{"formula": "HgPbAg2Se3S", "sg": "Cm", "xc": "HSE06", "calculated bandgap [eV]": 0.00}
{"formula": "MgGa2SnN4", "sg": "Pc", "xc": "HSE06", "calculated bandgap [eV]": 2.59}
{"formula": "BaLaGaO4", "sg": "P212121", "xc": "HSE06", "calculated bandgap [eV]": 5.70}
{"formula": "CdAg2SiTe3Se", "sg": "Cm", "xc": "G0W0 with spin-orbit coupling", "calculated bandgap [eV]": 1.14}
{"formula": "Ga4TeSe3", "sg": "Cm", "xc": "r2SCAN", "calculated bandgap [eV]": 1.38}
{"formula": "Be2Si2AsP3", "sg": "C2", "xc": "DD-r2SCANH with spin-orbit coupling", "calculated bandgap [eV]": 1.77}
{"formula": "Ti3Bi4O12", "sg": "I4/mmm", "xc": "HSE06", "calculated bandgap [eV]": 2.97, "lab value": "Ti3Bi4O12 (phase not stated): band gap 3.2 eV"}
{"formula": "wurtzite-stannite MgCu2SiSe4", "xc": "an optimally tuned hybrid with spin-orbit coupling", "calculated bandgap [eV]": 2.37}
{"formula": "VTi7Pb8O24", "sg": "Pm-3m", "xc": "HSE06", "calculated bandgap [eV]": 2.30}
{"formula": "NiZr4N2", "sg": "Cmcm", "xc": "r2SCAN", "calculated bandgap [eV]": 0.00}
{"formula": "In24MnSi11S36", "sg": "P1", "xc": "HSE06", "calculated bandgap [eV]": 1.15}
{"formula": "AlHo3C3", "sg": "Pmma", "xc": "HSE06", "remark": "4f levels left out", "calculated bandgap [eV]": 0.00}
{"formula": "Ag2CdSiS4", "sg": "Pmn21", "xc": "r2SCANh", "calculated bandgap [eV]": 2.18, "lab value": "band gap 2.56 eV (powder, diffuse reflectance)"}
{"formula": "NO2AsF6", "sg": "C2/m", "xc": "HSE06", "calculated bandgap [eV]": 5.97}
{"formula": "Cu2ZnGeTe4", "sg": "I-42m", "xc": "HSE06", "calculated bandgap [eV]": 0.39}
{"formula": "KLiMgTe2", "sg": "P2/m", "xc": "r2SCAN", "calculated bandgap [eV]": 2.86}
{"formula": "In15ScPb8O40", "sg": "Cm", "xc": "HSE06", "calculated bandgap [eV]": 1.70}
{"formula": "In2ZnAs2Se", "sg": "Imm2", "xc": "r2SCAN", "calculated bandgap [eV]": 0.56}
{"formula": "Ca26MgO54", "sg": "I4/mmm", "xc": "HSE06", "calculated bandgap [eV]": 5.09}
{"formula": "TaHf3C4", "sg": "P4/mmm", "xc": "r2SCAN", "calculated bandgap [eV]": 0.00}
{"formula": "montroydite (HgO)", "sg": "Pnma", "xc": "HSE06", "calculated bandgap [eV]": 2.42, "lab value": "band gap 2.19 eV (powder, photoconductivity)"}
{"formula": "hexagonal ZnTe", "sg": "P63mc", "xc": "DD-r2SCANH with spin-orbit coupling", "calculated bandgap [eV]": 2.33, "lab value": "ZnTe (P63mc): band gap 2.3 eV (nanostructure, micro-photoluminescence of single nanowires at room temperature)"}
{"formula": "AgAsO3", "sg": "C2/c", "xc": "DD-r2SCANH with spin-orbit coupling", "calculated bandgap [eV]": 3.35}
{"formula": "Ag3AsSe4", "sg": "P21", "case": "no spin", "xc": "r2SCAN+rVV10", "calculated bandgap [eV]": 0.49}